DFT results

crystal; space group; system; experimental value; theory; remark; theoretical electronic band gap [eV]
orthorhombic strontium stannate; Cmcm; -; SrSnO3 (orthorhombic perovskite, Pnma): band gap = 4.27 eV (indirect); N12; -; 2.56
Al2Se5; I4/m; +0.5% biaxial strain in the (001) plane; -; DFT-HSE06; -; 2.37
trigonal LuCuSSe; P3m1; -; -; DFT-PBEsol; -; 1.13
orthorhombic In₂Ga₄AlP₇; Imm2; ε = +2% along [100], all other strain components zero; -; DFT-PBEsol; -; 1.10
hexagonal gallium nitride; -; -; band gap = 3.4 eV (wurtzite, optical); DFT (LDA); -; 2.20
AgInS2; P-4m2; -; AgInS2 (chalcopyrite, I-42d): band gap = 1.87 eV (300 K); DFT-PBEsol; doubtful: the gap is so narrow that the bands may be crossed or inverted; 0.13
Cd4Al3GaAs4O4; P1; -; -; r²SCAN+D3(BJ)-ATM; -; 0.65
tetragonal copper(I) selenide; P4₃2₁2; -; Cu2Se (phase not stated): band gap = 1.2 eV; r²SCAN50; -; 3.64